First-principles data

Sn₅SSe₂Te₂ (space group #44) (under biaxial strain of +2% in the (100) plane) was studied in PET-OMat-S (machine-learned potential), where its volume per atom equals 30.4 Å3/atom.
Within SevenNet-l3i5 (machine-learned potential), ScTaInC (space group #156) (P3m1 ordering, 33% unlike pairs) is found to have a volume per atom of 16.8 Å3/atom.
Si2SbAsTe5 (space group P3m1) (P3m1 order with 40% unlike pairs) was studied in rev-vdW-DF2, where its volume per atom equals 27.8 Å3/atom.
TiNiCu (space group #107) was studied in DFT (LDA), where its volume per atom equals 12.1 Å3/atom.
Within GFN1-xTB (tight binding), ordered CuBr₀.₅I₀.₅ (space group #160) is found to have a volume per atom of 27.2 Å3/atom.
Within GFN1-xTB (tight binding), ordered InP₀.₅As₀.₅ (space group #8) is found to have a volume per atom of 27.2 Å3/atom.
CrN (space group #139) was studied in DFT-PBE, where its volume per atom equals 8.8 Å3/atom. When CrN (Fm-3m) is measured, the volume is 8.92 Å³/atom (diffraction).
Within DFT (LDA), fluorite-type SrF₂ (under biaxial strain of +1.6% in the (110) plane) is found to have a volume per atom of 15.4 Å3/atom. Experiment gives unstrained SrF2 (Fm-3m) a volume of 15.54 Å³/atom (diffraction).
Within DFT-PBE, KRbSn₂O₃ (space group #166) is found to have a volume per atom of 23.7 Å3/atom.
GeSi₂ (space group #156) (-1% [0001] uniaxial strain) was studied in PET-OMat-S (machine-learned potential), where its volume per atom equals 21.2 Å3/atom.
hcp Y (space group #194) was studied in DFT-PBE, where its volume per atom equals 32.8 Å3/atom. Experiment gives it a volume of 33.79 Å³/atom (diffraction).
Within DFT-PBEsol, AgCu₂In (space group #216) (under an applied pressure of 6 GPa) is found to have a volume per atom of 14.4 Å3/atom.